Computed values

* hexagonal mercuric oxide: SevenNet-0+D3(BJ) (machine-learned potential) average volume per atom 16.7 Å³ per atom [experiment: HgO (Imm2): volume = 16.13 Å³/atom (diffraction)]
* Mg3AuN (Pm-3m): rev-vdW-DF2 average volume per atom 15.7 Å³ per atom
* Mg2Pd3Zn (P4/mmm): MACE-MPA-0 (machine-learned potential) (remark: doubtful: it relaxed to a cell whose proportions differ from the given one's by over 8%) average volume per atom 15.5 Å³ per atom
* AlSiS3 (P-31m): vdW-DF3-opt1 average volume per atom 19.2 Å³ per atom
* tantalum nitride (Pm-3m): LDA average volume per atom 12.2 Å³ per atom [experiment: TaN (P6/mmm): volume = 11.31 Å³/atom (diffraction)]
* NbVF6 (I4/mmm), +1.5% (001) biaxial strain: HSE06 average volume per atom 17.0 Å³ per atom
* TiRh (Cmcm): HSE06 average volume per atom 14.6 Å³ per atom [experiment: TiRh (P4/mmm): volume = 14.95 Å³/atom (diffraction)]
* InAl2P3 (Imm2): r2SCAN average volume per atom 22.0 Å³ per atom
* Co2NiSi3P6 (C2), under 8 GPa pressure: HISS average volume per atom 15.1 Å³ per atom
* Fe3RuGa12 (Amm2): r2SCAN average volume per atom 16.0 Å³ per atom
* GaSH (P-6m2): HSE06 average volume per atom 11.9 Å³ per atom
* SrAg3Al2 (P6/mmm): MACE-MPA-0 (machine-learned potential) average volume per atom 21.4 Å³ per atom
* MgCeSn (I4/mmm): PBEsol average volume per atom 26.3 Å³ per atom
* chalcopyrite copper indium diselenide: PBE0 average volume per atom 24.8 Å³ per atom [experiment: volume = 24.24 Å³/atom (diffraction)]
* MgZn2Se2Te (Cm): PET-OMAD-S (machine-learned potential) average volume per atom 25.6 Å³ per atom
* ZrSi5C4Ge2 (P3m1): PET-MAD-S 1.6 (machine-learned potential) average volume per atom 14.2 Å³ per atom
* Ag3Cu (P6_3/mmc): HSE06 average volume per atom 16.4 Å³ per atom
* BaRuAs (P4/nmm): r2SCAN average volume per atom 29.2 Å³ per atom
* MgHg4STe4 (I-4m2): r2SCAN+D4 average volume per atom 32.7 Å³ per atom
* ZrTiTa4Mo6 (C2/m), under 2.5 GPa pressure: EAM (force field) average volume per atom 16.7 Å³ per atom
* HgZn2Se3 (Cc): PET-OMat-S (machine-learned potential) average volume per atom 25.8 Å³ per atom
* Ru2Ni (I4/mmm): PET-OMat-S (machine-learned potential) average volume per atom 12.9 Å³ per atom
* Ti3WCo2 (P4/mmm): SevenNet-0 (machine-learned potential) average volume per atom 14.2 Å³ per atom
* PbCd3Se4 (Cm): HSE06 average volume per atom 29.9 Å³ per atom
* WMoRuNi (Pmmm): AM05 average volume per atom 13.5 Å³ per atom
* kesterite Ag2ZnSiS4: HSE06 average volume per atom 21.1 Å³ per atom
* PbGe3Sn2S2Se4 (Amm2): SevenNet-0 (machine-learned potential) average volume per atom 26.0 Å³ per atom
* HfSn3S3Se5 (P3m1): LDA average volume per atom 23.4 Å³ per atom
* LiRhTe2 (P-3m1): PBEsol average volume per atom 20.8 Å³ per atom
* Zn2GeO4 (Imma): MACE-MPA-0 (machine-learned potential) average volume per atom 11.0 Å³ per atom [experiment: Zn2GeO4 (R-3): volume = 13.41 Å³/atom (diffraction)]
* TiTaO4 (I4_1md): HSE06 average volume per atom 11.3 Å³ per atom
* cadmium diarsenide (I4_122), under uniaxial strain of -1.6% in the [001] direction: r2SCAN average volume per atom 25.3 Å³ per atom